First-principles data

Li2TeO4 [P21/c] by DFT-HSE06 → calculated Eg (direct) 4.40 eV
HgCdS2 [P3m1] by DFT-HSE06 → calculated Eg (direct) 1.18 eV
tetragonal Mg₂ZrO₄ [P4₁22] by r2SCANh → calculated Eg (direct) 6.13 eV, calculated band-gap energy (incl. SOC) 6.12 eV, calculated density 4.13 g/cc, E_compound − E_competing phases 67 meV/atom
orthorhombic AgInTeS [I2₁2₁2₁] by DFT-HSE06 → calculated Eg (direct) 1.15 eV
cubic Cu₄HfTe₄ [P4̄3m] by DFT-HSE06 → calculated Eg (direct) 2.33 eV, calculated band-gap energy (incl. SOC) 2.05 eV
orthorhombic InVO₄ by DFT-HSE06 → calculated Eg (direct) 4.71 eV
monoclinic NaLuMgMoO₆ [P2₁] by DFT-HSE06 → calculated Eg (direct) 4.08 eV
CsAl(SeO4)2 [P-3] by DFT-HSE06 → calculated Eg (direct) 6.00 eV
tetragonal Li₂CrF₆ [P4₂/mnm] by r2SCAN+U → calculated Eg (direct) 0.99 eV
monoclinic Sr₄BiO₇ [P2₁] by DFT-HSE06 → calculated Eg (direct) 2.40 eV
BiTaO4 [P-1] by DFT-r2SCAN → calculated Eg (direct) 3.35 eV; vs measured: band gap 2.77 eV (powder, UV-visible diffuse reflectance)
triclinic GaS₂ [P1̄] by DFT-HSE06 → calculated Eg (direct) 2.15 eV, calculated band-gap energy (incl. SOC) 2.15 eV, calculated density 2.78 g/cc, E_compound − E_competing phases 102 meV/atom
monoclinic Li2SnO3 [C2/c] by DFT-HSE06 → calculated Eg (direct) 5.23 eV
orthorhombic CdAsP [I2₁2₁2₁] by DFT-HSE06 → calculated Eg (direct) 1.76 eV
tetragonal Ga₂AlAs₃ [I4̄m2] by DFT-HSE06 → calculated Eg (direct) 1.75 eV
BiZn2O2(AsO4) [Pnma] by r2SCAN+rVV10 → calculated Eg (direct) 3.12 eV